compound	space group	case	method	remark	result	expt.
SnLu₄SiS₂	I4̄m2	-	MS-PBEl	-	density of states within about 0.2 eV of the Fermi energy 0.189 states/eV per atom	-
Al₂InVSr₂S₈	P4̄2m	-	MS0	-	net spin moment 0.14 μ_B/atom	-
Al₃In₄NAs₆	R3m	-	PET-OMat-S (machine-learned potential)	-	minimum optical phonon frequency ω_min at the Γ point (imaginary modes negative) 27.69 1/cm	-
Pt₃Co	C2/m	parallel spins	DFT (PBEsol)	-	density of states within about 0.4 eV of the Fermi energy 1.228 states/eV per atom; spin polarization P close to the Fermi level -32.51 %; largest single-site spin moment (m_max) 1.975 μB	Pt3Co (L1_2 ordered, Pm-3m): ordered moment = 1.64 μB (for Co, bulk, chemically ordered, polarized neutron scattering)
NiFe₇	Pmmm	(001)-plane biaxial strain: -2.25%	DFT-LDA	-	density of states within about 0.2 eV of the Fermi energy 1.189 states/eV per atom; spin polarization P close to the Fermi level -14.36 %; largest single-site spin moment (m_max) 2.600 μB	-
Sn₂ZnBeAs₄	I4̄	-	HSE06 hybrid DFT	-	computed lowest direct bandgap 1.151 eV	-
NiFe₂B₃	R32	-	DFT (PBEsol)	without LO-TO splitting	highest-frequency Γ mode without LO–TO splitting 616 1/cm	-
Al₄Ga₃InAs₈	C2	under an applied pressure of 3 GPa	HSE06 hybrid DFT	-	d_max from Ga to its first coordination shell 2.452 Å; (V − V0)/V0 -3.752 %	-
Zr2Pt3SSe9	Cm	-	rev-vdW-DF2	doubtful: the gap is so narrow that the bands may be inverted	directional harmonic mean hole mass ⟨1/mh*⟩⁻¹ 0.633 m0	-
HgCu₂GeSe₃Te	Cm	+3.6% uniaxial strain parallel to [010]	r2SCAN meta-GGA	-	volume per atom 24.8 A^3/atom	-
TlInF₆	R3̄	in the unit cell of BiTlF₆	DFT (PBEsol)	doubtful: it relaxed to a cell whose proportions differ from the given one's by over 8%	θD^el 234.9 K	-
SnAu2GeP4	I-42m	-	r2SCAN meta-GGA	-	density of states within about 0.2 eV of the Fermi energy 0.371 states/eV per atom	-
WZr₄Ge₃	I4/mcm	-	DFT (PBEsol)	-	volume per atom 18.0 A^3/atom	-
Al₃CoRu₄	P4/mmm	-	DFT (PBEsol)	not the ground state	net spin moment 0.00 μ_B/atom	-
CsCl-type CsBr	Pm-3m	-0.8% biaxial strain in the (110) plane	vdW-DF2	-	volume per atom 42.7 A^3/atom	-
Nb2W2S7Se	P3m1	-	LDA (VWN)	-	density of states within about 0.4 eV of the Fermi energy 0.378 states/eV per atom	-
VHfS₄	P3̄m1	-	MS-B86bl	doubtful: it includes the strain energy of another functional's geometry	heat of formation -1.09 eV per atom	-
TiS₂	R3̄m	under an applied pressure of 2 GPa	r2SCAN+D3(BJ)	-	volume per atom 19.8 A^3/atom	TiS2 (C2/m) at ambient pressure: volume = 39.12 Å³/atom (diffraction)
C₂H₂N₆O₄	P2₁/c	under an applied pressure of 4 GPa	HSE06+D3(BJ)	-	volume per atom 9.5 A^3/atom	C2H2N6O4 (P21/c) at ambient pressure: volume = 11.47 Å³/atom (293 K, diffraction)
In₇N₂P₅	I4̄m2	-	AM05	doubtful: it includes the strain energy of another functional's geometry	heat of formation -0.03 eV per atom	-
PtCoLaSi₂	P4/nmm	-	SevenNet-l3i5 (machine-learned potential)	-	minimum optical phonon frequency ω_min at the Γ point (imaginary modes negative) 62.72 1/cm	-
WLi₂F₆	P312	-	r2SCAN meta-GGA	-	density of states within about 0.2 eV of the Fermi energy 1.409 states/eV per atom	-
Al₂Rh₃Pt₃	Pmmm	-	DFT-LDA	-	volume per atom 13.7 A^3/atom	-
Al₆Cu₂AgCo	P3m1	-	EAM (force field)	-	volume per atom 16.5 A^3/atom	-